Calculated properties

Fe2CrO3F3 (P-1) by BEEF-vdW => computed minimum direct band gap 0.56 eV
BrHgI (Cmc21, #36) by HSE06 => computed minimum direct band gap 3.20 eV; vs experimental value: BrHgI (alloy, Cmc21): band gap = 2.7 eV (approximate absorption edge from UV-vis diffuse reflectance)